Sn3Ge4Te7 (space group C2/m, monoclinic)
functional: PET-MAD-S 1.6 (machine-learned potential)
Hill-averaged shear modulus G_H: 26.98 GPa
modulus of elasticity (Hill average): 65.95 GPa
Poisson's ratio (Voigt–Reuss–Hill average): 0.222
speed of sound (longitudinal, polycrystalline): 3.474 km/s
isotropic aggregate V_S: 2.076 km/s
elastic Debye temperature θ_D: 222.2 K

ordered Sn0.3Ge0.7 (space group R3m, rhombohedral)
functional: r2SCAN+rVV10
D(E) averaged from about 0.2 eV below to about 0.2 eV above E_F: 0.094 states/eV per atom

NbRu3O8 (space group Cmmm, orthorhombic)
functional: SevenNet-l3i5 (machine-learned potential)
Hill-averaged shear modulus G_H: 63.68 GPa
modulus of elasticity (Hill average): 176.1 GPa

Sn3Sb4 (space group P6_3/m, hexagonal), at 3 GPa
functional: r2SCAN+rVV10
mean atomic volume: 25.9 A^3/atom

K3Cl2I (space group P-6m2)
functional: GGA-PBE
remark: doubtful: it includes the strain energy of another functional's geometry
ΔE_f: -1.78 eV per atom

BiSbSe2Te (space group R3m, rhombohedral)
functional: PBE+D3(BJ)
directional harmonic mean hole mass ⟨1/m_h*⟩⁻¹: 0.126 m_e
Hill-averaged shear modulus G_H: 24.62 GPa
modulus of elasticity (Hill average): 61.21 GPa
C11: 83.60 GPa
C12: 24.10 GPa

SrSiCS, sheet
functional: WC
remark: doubtful
D(E) averaged from about 0.2 eV below to about 0.2 eV above E_F: 0.480 states/eV per atom

C15 KBi2, +3.6% biaxial strain in the (001) plane, other dimensions held
functional: r²SCAN
remark: doubtful
D(E) averaged from about 0.2 eV below to about 0.2 eV above E_F: 0.617 states/eV per atom

BaMg2PAs (space group P4mm, tetragonal)
functional: PET-OMAD-S (machine-learned potential)
minimum optical phonon frequency ω_min at the Γ point (imaginary modes negative): 70.05 1/cm

AlBi2FeO6 (space group R3, rhombohedral)
functional: PET-OMat-S (machine-learned potential)
Hill-averaged shear modulus G_H: 55.77 GPa
modulus of elasticity (Hill average): 144.2 GPa
C11: 244.0 GPa
C12: 115.8 GPa
C13: 46.10 GPa
C33: 174.4 GPa

Mg4MoN4 (space group P-43m, cubic)
functional: PET-OMat-S (machine-learned potential)
speed of sound (longitudinal, polycrystalline): 8.080 km/s
isotropic aggregate V_S: 4.676 km/s
elastic Debye temperature θ_D: 660.0 K

Pb2CuCdO4 (space group P4/mmm, tetragonal)
functional: LDA+U
D(E) averaged from about 0.2 eV below to about 0.2 eV above E_F: 0.106 states/eV per atom

ordered Ga0.5Al0.5N (space group P3m1, trigonal), +2% biaxial strain in the (0001) plane, other dimensions held
functional: GGA-PBE
average nearest-neighbor distance: 1.945 Å
min. Al–1NN distance: 1.920 Å
d_max from Al to its first coordination shell: 1.954 Å

SnS2 (space group P42/nmc)
functional: LDA+SOC
mean atomic volume: 24.0 A^3/atom

C15 RbBi2
functional: r²SCAN
remark: doubtful: the k-mesh, or the interpolation on it, may be too coarse
D(E) averaged from about 0.2 eV below to about 0.2 eV above E_F: 0.637 states/eV per atom

BiVO4 (space group P-4m2), at 20 GPa
functional: GGA-PBE
mean atomic volume: 10.2 A^3/atom
experimental value: BiVO4 (Pbcn) at ambient pressure: volume 13.51 Å³/atom (diffraction)

Pb2Sn2S2TeSe (space group Pmm2, orthorhombic), +1% biaxial strain in the (001) plane
functional: GGA-PBE
strain energy E_s: 1.265 meV per atom
mean biaxial stress (tension positive): 0.715 GPa

NiC3P4 (space group I-42m, tetragonal), at 4 GPa
functional: r²SCAN
remark: doubtful
D(E) averaged from about 0.2 eV below to about 0.2 eV above E_F: 0.024 states/eV per atom

CuAu-ordered In0.5Ga0.5Sb, -0.5% biaxial strain in the (001) plane
functional: PBE+D3(BJ)
minimum optical phonon frequency ω_min at the Γ point (imaginary modes negative): 37.86 1/cm

L12 NiAu3, +3% uniaxial strain along [110]
functional: EAM (force field)
strain energy E_s: 4.167 meV per atom
uniaxial normal stress (compression negative): 2.649 GPa

ordered AlP0.75As0.25 (space group Amm2, orthorhombic)
functional: GGA-PBE
Hill-averaged shear modulus G_H: 45.25 GPa
modulus of elasticity (Hill average): 113.9 GPa
Poisson's ratio (Voigt–Reuss–Hill average): 0.259
Vickers hardness (empirical model): 6.832 GPa
speed of sound (longitudinal, polycrystalline): 7.225 km/s

ordered ZnSe0.5Te0.5 (space group Pm, monoclinic), -0.75% biaxial strain in the (001) plane
functional: Stillinger-Weber (force field)
mean atomic volume: 25.4 A^3/atom

Sn4GeS3Te2 (space group R3m, rhombohedral)
functional: GGA-PBE
mean atomic volume: 27.2 A^3/atom

TiCrC (space group R3m, rhombohedral)
functional: SCAN
D(E) averaged from about 0.2 eV below to about 0.2 eV above E_F: 0.779 states/eV per atom
average Fermi velocity: 2.517 10⁵ m/s

berthierite (FeSb2S4) (space group Pnma, orthorhombic), at 2 GPa
functional: r²SCAN
theoretical E_gap: 0.52 eV

PtHg4 (space group Im-3m, cubic)
functional: r²SCAN
D(E) averaged from about 0.2 eV below to about 0.2 eV above E_F: 0.182 states/eV per atom

SnGeSi4As8 (space group Pm)
functional: optB88-vdW
theoretical E_gap: 0.00 eV

W2MoN3 (space group P-6m2), -2% uniaxial strain along [1-100]
functional: GGA-PBEsol
mean atomic volume: 10.0 A^3/atom

ordered In0.5Ga1.5O3 (space group Cm, monoclinic), +1.5% uniaxial strain along [010]
functional: GGA-PBE
d_max from O to its first coordination shell: 2.233 Å
average lateral strain: -0.448 %

ordered Cd0.5Hg0.5Te (space group P3m1, trigonal), -2% biaxial strain in the (0001) plane
functional: GGA-PBEsol
minimum optical phonon frequency ω_min at the Γ point (imaginary modes negative): 21.53 1/cm

cesium hexafluorobismuthate (space group R-3, rhombohedral), +1% biaxial strain in the (0001) plane
functional: GW (G₀W₀@PBE)
theoretical minimum direct energy gap: 6.492 eV

ordered In0.5Ga0.5As (space group Cm, monoclinic), -1.2% uniaxial strain along [100]
functional: MACE-MPA-0 (machine-learned potential)
mean atomic volume: 26.7 A^3/atom